Computed values

crystal & symmetry & system & method & remark & result & experiment \\
\hline
Ti2CO2 & #119 & under 6 GPa & PBEsol & without LO-TO splitting & highest Γ-point phonon frequency 731 cm^-1 & - \\
Sc3AlN4 & P-43m & +0.75% uniaxial strain along [110] & GLLB-SC & - & harmonic average of the effective mass of holes over crystal directions 2.632 m_e & - \\
ordered In0.5Ga0.5P & #156 & shear strain of +1.5% between the [11-20] and [1-100] directions & PBE & - & computed direct band gap 0.671 eV & unstrained In0.5Ga0.5P (alloy, F-43m): band gap = 1.9 eV (295 K) \\
AgCrZrS4 & P2/m & - & PBEsol & - & net magnetization 0.4 μB per atom & - \\
NiSi2 & #225 & (001) plane strained biaxially by -1.5% & SCAN & - & density of states within about 0.2 eV of the Fermi energy 0.279 states/eV per atom; mean Fermi velocity ⟨v_F⟩ 6.808 10⁵ m/s & - \\
ordered Cd0.5Zn0.5O & #115 & - & SevenNet-0 (machine-learned potential) & - & formation energy -1.2 eV atom⁻¹ & - \\
ordered InP0.25As0.75 & #7 & - & optB88-vdW & doubtful: it includes the strain energy of another functional's geometry & formation energy -0.2 eV atom⁻¹ & - \\
Mg3Cu2O5 & I4/mmm & - & PBEsol & - & volume 9 Å^3/atom & - \\
Sn2ZnCdO6 & #146 & - & RPBE & - & CBM effective mass 0.19 m_e & - \\
ordered Ba0.5Sr0.5Cl2 & #123 & - & TPSS & - & formation energy -2.6 eV atom⁻¹ & - \\
Zn2ScS3F & #187 & - & optB88-vdW & - & volume 16 Å^3/atom & - \\
24R-SiC & R3m & +2% biaxial strain in the (0001) plane & MEAM (force field) & - & volume 11 Å^3/atom & unstrained SiC (24-layer polytype, R3m): volume = 10.37 Å³/atom (diffraction) \\
rhombohedral CuScO2 & - & shear strain of +0.75% between the [11-20] and [1-100] directions & PBEsol & - & elastic strain energy 0.155 meV per atom; τ 0.536 GPa & - \\
NiAs-type MoN & P63/mmc & +1.5% biaxial strain in the (10-10) plane & SevenNet-l3i5 (machine-learned potential) & - & volume 10 Å^3/atom & unstrained MoN (P63mc): volume = 10.01 Å³/atom (diffraction) \\
GaB7N8 & #44 & under 1.5 GPa & GFN1-xTB (tight binding) & doubtful: the gap is so narrow that the bands may be inverted & CBM effective mass 0.77 m_e & - \\
InAgAu2 & #187 & - & PBEsol & - & formation energy 0.0 eV atom⁻¹ & - \\
rock-salt NbC & - & under 1.5 GPa & PBEsol & - & computed energy band gap 0.0 eV & NbC (Fm-3m) at ambient pressure: band gap = 0 eV (a metal, no gap) \\
NaCuO & I4/mmm & +1% biaxial strain in the (001) plane & PBEsol & - & computed energy band gap 1.2 eV & - \\
R-Nb2O5 & - & (001) plane strained biaxially by +2% & PBE & - & mean in-plane stress σ_∥ (positive = tensile) 7.342 GPa & - \\
WTiO5 & #107 & - & PBE & - & formation energy -2.4 eV atom⁻¹ & - \\
ordered Cd0.5Zn0.5Se & #156 & - & PBEsol+D3 & - & CBM effective mass 0.08 m_e & - \\
AlGaIn2O6 & #146 & under 2 GPa & PBEsol & - & computed direct band gap 2.343 eV & - \\
NiCo2Si6 & #139 & - & AM05 & - & density of states within about 0.2 eV of the Fermi energy 0.242 states/eV per atom & - \\
Cr2CN & #166 & (0001)-layered antiferromagnetic order & AM05 & - & net magnetization 0.0 μB per atom & - \\